crystal & symmetry & functional & remark & result & measured \\
\hline
Mn2Ge3O8 & C2/m & r2SCAN+U & - & largest atomic moment 4.19 μB; magnetisation 0.00 T; lead of parallel spins over the best other order -3 meV per magnetic atom & - \\
FeB-type CuEu & - & r2SCAN+rVV10 & - & largest atomic moment 6.85 μB; magnetisation 1.78 T; size of the spin polarisation at Fermi level 29 %; lead of parallel spins over the best other order 20 meV per magnetic atom & - \\
Al3Sc2Gd3O12 & P1 & r2SCAN & the magnetic order is undecided & largest atomic moment 6.85 μB; magnetisation 0.38 T; lead of parallel spins over the best other order -2 meV per magnetic atom & Al3Sc2Gd3O12 (Ia-3d): ordered moment = 6.77 μB (powder, for Gd, field-saturated magnetisation per Gd at 2 K) \\
Cr4CaC4 & I4/m & r2SCAN+rVV10 & - & largest atomic moment 0.71 μB; magnetisation 0.35 T; size of the spin polarisation at Fermi level 9 %; lead of parallel spins over the best other order 9 meV per magnetic atom & - \\